Ga2Al3P3As2 (R3m) (-1% biaxial strain in the (0001) plane) was studied in GFN1-xTB (tight binding), where its V/N equals 21.7 Å^3/atom.
Ca₃SeSi₃ (#65) was studied in DFT-HSE06, where its V/N equals 31.9 Å^3/atom.
potassium iodate (#31) was studied in mBEEF, where its V/N equals 18.4 Å^3/atom. Experimentally, KIO3 (P1) has a volume of 17.76 Å³/atom (diffraction).
Within MS2, Ti2VB6 (P6/mmm) is found to have a V/N of 8.2 Å^3/atom.